| formula | space group | system | method | cell volume per atom [Å3/atom] | expt. |
|---|---|---|---|---|---|
| In2P3 | C2/m | - | PBE | 24.6 | - |
| V2O5 | P-1 | - | PET-MAD-S 1.6 (machine-learned potential) | 13.2 | V2O5 (Pmmn): volume = 12.80 Å³/atom (292 K, diffraction) |
| zinc-blende AlN | - | - | optB88-vdW | 10.8 | AlN (P63mc): volume = 10.43 Å³/atom (diffraction) |
| PbS | I4/mmm | - | r2SCAN+rVV10 | 26.3 | PbS (Fm-3m): volume = 26.06 Å³/atom (250 K, diffraction) |
| Bi2RuFeO6 | R3 | uniaxial strain ∥ [0001]: -1.6% | r2SCAN | 12.4 | - |
| CdI2-type HfS2 | - | - | vdW-DF-C09 | 21.4 | - |
| Ga3AlN2Sb2 | Pmm2 | - | PBE | 19.2 | - |
| tetragonal LiInO2 | - | uniaxial strain ∥ [001]: +1% | PBE | 11.6 | - |